Computed values

Task: estimate the r2SCAN meta-GGA result for orthorhombic YMoN2 (space group Pnma) (remark: without scattering by electrons; metallic, and in good metals electrons carry most of the heat; the lattice part leaves out scattering by electrons, so may be too high).
Answer: lattice thermal conductivity along the a axis at 300 K from the Boltzmann transport equation with r2SCAN 21.25 W/mK, lattice thermal cond. κ_latt ∥ b (T = 300 K, r2SCAN, Boltzmann eq.) 32.92 W/mK, c-axis lattice thermal conductivity at 300 K from the Boltzmann transport equation with r2SCAN 18.64 W/mK, average LTC at 300 K excluding isotope scattering, from r2SCAN Boltzmann transport calculations 25.69 W/mK and phonon thermal conductivity κph in the direction where it is highest, from the Boltzmann equation with r2SCAN at 300 K 32.92 W/mK

Q: What does r2SCAN meta-GGA give for rhombohedral Sr6YSc(BO3)6 (space group R-3)?
A: The lattice thermal conductivity along the a axis at 300 K from the Boltzmann transport equation with r2SCAN is 1.54 W/mK, the lattice thermal cond. κ_latt ∥ b (T = 300 K, r2SCAN, Boltzmann eq.) is 1.54 W/mK, the c-axis lattice thermal conductivity at 300 K from the Boltzmann transport equation with r2SCAN is 1.83 W/mK, the Λ50 at 300 K (phonon BTE, r2SCAN) is 15.4 nm, the average LTC at 300 K excluding isotope scattering, from r2SCAN Boltzmann transport calculations is 1.65 W/mK and the relative weight of four-phonon processes in the scattering of heat-conducting phonons at 300 K (r2SCAN Boltzmann transport) is 12.5 %.

Task: estimate the r2SCAN meta-GGA result for cubic In3GaP4 (space group P-43m).
Answer: lattice thermal conductivity along the a axis at 300 K from the Boltzmann transport equation with r2SCAN 48.95 W/mK, lattice thermal cond. κ_latt ∥ b (T = 300 K, r2SCAN, Boltzmann eq.) 48.95 W/mK, c-axis lattice thermal conductivity at 300 K from the Boltzmann transport equation with r2SCAN 48.95 W/mK, Λ50 at 300 K (phonon BTE, r2SCAN) 520.4 nm, average LTC at 300 K excluding isotope scattering, from r2SCAN Boltzmann transport calculations 49.73 W/mK and relative weight of four-phonon processes in the scattering of heat-conducting phonons at 300 K (r2SCAN Boltzmann transport) 26.0 %

Q: What does r2SCAN meta-GGA give for AgCuAl2Se4 (space group I-42m)?
A: The lattice thermal conductivity along the a axis at 300 K from the Boltzmann transport equation with r2SCAN is 2.67 W/mK, the lattice thermal cond. κ_latt ∥ b (T = 300 K, r2SCAN, Boltzmann eq.) is 2.67 W/mK, the c-axis lattice thermal conductivity at 300 K from the Boltzmann transport equation with r2SCAN is 1.64 W/mK, the Λ50 at 300 K (phonon BTE, r2SCAN) is 27.4 nm, the average LTC at 300 K excluding isotope scattering, from r2SCAN Boltzmann transport calculations is 2.34 W/mK and the relative weight of four-phonon processes in the scattering of heat-conducting phonons at 300 K (r2SCAN Boltzmann transport) is 21.0 %.

Q: What does r2SCAN meta-GGA give for monoclinic NaScSi2O6 (space group C2/c)?
A: The lattice thermal conductivity along the a axis at 300 K from the Boltzmann transport equation with r2SCAN is 4.09 W/mK, the lattice thermal cond. κ_latt ∥ b (T = 300 K, r2SCAN, Boltzmann eq.) is 3.86 W/mK, the c-axis lattice thermal conductivity at 300 K from the Boltzmann transport equation with r2SCAN is 6.66 W/mK, the Λ50 at 300 K (phonon BTE, r2SCAN) is 11.8 nm, the average LTC at 300 K excluding isotope scattering, from r2SCAN Boltzmann transport calculations is 4.87 W/mK and the relative weight of four-phonon processes in the scattering of heat-conducting phonons at 300 K (r2SCAN Boltzmann transport) is 11.8 %.

Task: estimate the r2SCAN meta-GGA result for δ′-SrSiO3.
Answer: lattice thermal conductivity along the a axis at 300 K from the Boltzmann transport equation with r2SCAN 2.39 W/mK, lattice thermal cond. κ_latt ∥ b (T = 300 K, r2SCAN, Boltzmann eq.) 2.22 W/mK, c-axis lattice thermal conductivity at 300 K from the Boltzmann transport equation with r2SCAN 2.29 W/mK, Λ50 at 300 K (phonon BTE, r2SCAN) 26.7 nm, average LTC at 300 K excluding isotope scattering, from r2SCAN Boltzmann transport calculations 2.21 W/mK and relative weight of four-phonon processes in the scattering of heat-conducting phonons at 300 K (r2SCAN Boltzmann transport) 11.7 %

Task: estimate the r2SCAN+rVV10 result for chalcopyrite AgInTe2.
Answer: lattice thermal conductivity along the a axis at 300 K from the Boltzmann transport equation with r2SCAN 1.57 W/mK, lattice thermal cond. κ_latt ∥ b (T = 300 K, r2SCAN, Boltzmann eq.) 1.57 W/mK, c-axis lattice thermal conductivity at 300 K from the Boltzmann transport equation with r2SCAN 1.69 W/mK, Λ50 at 300 K (phonon BTE, r2SCAN) 89.2 nm, average LTC at 300 K excluding isotope scattering, from r2SCAN Boltzmann transport calculations 1.61 W/mK and relative weight of four-phonon processes in the scattering of heat-conducting phonons at 300 K (r2SCAN Boltzmann transport) 34.6 %
Measurements on AgInTe2 (I-42d) find a thermal conductivity of 2.05 W/(m K) (polycrystal, 295 K, laser flash) and a thermal conductivity of 0.015 W/(cm K) (chalcopyrite).

Task: estimate the r2SCAN+rVV10 result for LaCuTeS (space group P21/c).
Answer: lattice thermal conductivity along the a axis at 300 K from the Boltzmann transport equation with r2SCAN 1.75 W/mK, lattice thermal cond. κ_latt ∥ b (T = 300 K, r2SCAN, Boltzmann eq.) 2.59 W/mK, c-axis lattice thermal conductivity at 300 K from the Boltzmann transport equation with r2SCAN 1.81 W/mK, Λ50 at 300 K (phonon BTE, r2SCAN) 30.4 nm, average LTC at 300 K excluding isotope scattering, from r2SCAN Boltzmann transport calculations 2.06 W/mK and relative weight of four-phonon processes in the scattering of heat-conducting phonons at 300 K (r2SCAN Boltzmann transport) 9.0 %